First-principles data

We ran r2SCAN-L on tetragonal PdPt₂Ir (space group P4/mmm) (in the unit cell of CoPt₂Pd) and found that its mean Fermi velocity is 2.937 10⁵ m/s.
When monoclinic AgYSe₂ (space group C2/m) ((010) plane strained biaxially by +1%, remaining dimensions unchanged) is calculated with r2SCAN meta-GGA (remark: without LO-TO splitting), the highest zone-center phonon frequency is 199 cm-1.
When trigonal AlGaInAs₃ (space group P3m1) (-3% strain applied along the [0001] axis) is calculated with r2SCAN meta-GGA, the theoretical smallest direct gap is 0.684 eV.
When rhombohedral Zn₅HgS₄Te₂ (space group R3) is calculated with DFT (PBEsol), the volume is 23 Å³/atom.
We ran PBEsol+DMFT on trigonal AuTiB (space group P-3m1) and found that its largest lasting moment of a d shell in the paramagnet is 0.086 μB, its largest instantaneous moment of a d shell is 1.580 μB and its mass enhancement of the quasiparticles is 1.110.
We ran DFT (PBEsol) on perovskite AlTi₃C (remark: without LO-TO splitting) and found that its highest zone-center phonon frequency is 710 cm-1.
When ZnAl2SnN4 (space group I-42m) is calculated with r2SCAN+SOC, the formation energy is -0.8 eV/atom.
We ran r2SCAN meta-GGA on tetragonal PtS (space group P4₂/m) and found that its volume is 17 Å³/atom. As measured, PtS (P42/mmc) has a volume of 18.36 Å³/atom (diffraction).
We ran HSE06 hybrid DFT on In2AlNSb2 (space group P3m1) and found that its formation energy is 0.0 eV/atom.
We ran DFT (PBEsol) on tetragonal Rh₂LaSi₂N (space group I4/mmm) and found that its density of states within about 0.2 eV of the Fermi level is 0.378 states/eV per atom, its shear modulus (Hill average) is 78.79 GPa, its Young's modulus (Hill average) is 206.2 GPa, its elastic constant C11 is 251.0 GPa, its elastic constant C12 is 144.1 GPa and its elastic constant C13 is 121.0 GPa.
When orthorhombic ordered Cd₀.₅Zn₀.₅Se (space group Pmc2₁) is calculated with MS1, the volume is 26 Å³/atom.
When Co2Ni4Pt3 (space group C2/m) is calculated with EAM (force field), the shear modulus (Hill average) is 57.98 GPa, the Young's modulus (Hill average) is 157.6 GPa, the highest zone-centre vibration of the computed cell is 279.4 cm⁻¹, the energy of mixing from Ni2Pt and Co2Pt in the P-3m1 structure is 1.224 meV/atom, the Poisson's ratio (Hill average) is 0.359 and the longitudinal speed of sound in a polycrystal is 4.299 km/s.